{"compound": "CdAlH5", "space_group": "No. 71", "method": "RPA@r2SCAN", "formation energy [eV per atom]": 0.14}
{"compound": "ordered Sc0.2In0.6Al0.2N", "space_group": "No. 44", "system": "+2% biaxial strain in the (001) plane", "method": "DSH", "calculated band gap [eV]": 1.78}
{"compound": "SrCa3MgIn3", "space_group": "No. 166", "system": "R-3m order with 25% unlike pairs", "method": "DFT-r2SCAN", "volume [Å³ per atom]": 30.0}
{"compound": "C14H8CuN6O2", "space_group": "P-1", "system": "at 3 GPa", "method": "DFT-r2SCAN", "largest spin moment on one atom [μB]": 0.553}
{"compound": "Fe3B", "space_group": "I-42m", "system": "-3.6% biaxial strain in the (100) plane", "method": "HISS", "magnetic moment [μB per atom]": 1.95}
{"compound": "C10H6Se2", "space_group": "No. 2", "method": "HSE06+D3", "volume [Å³ per atom]": 12.2, "lab value": "volume 12.25 Å³/atom (298 K, diffraction)"}
{"compound": "Pb2MnTe4", "space_group": "No. 166", "method": "vdW-DF-cx", "magnetic moment [μB per atom]": 0.50}
{"compound": "TaRhAu", "space_group": "No. 107", "system": "-3.6% biaxial strain in the (001) plane", "method": "DFT-PBEsol", "reflectance at 589 nm [%]": 45.96, "refractive index at 589 nm": 4.641, "extinction coefficient at 589 nm": 1.591, "refractive index at 193 nm": 1.737, "extinction coefficient at 193 nm": 2.383}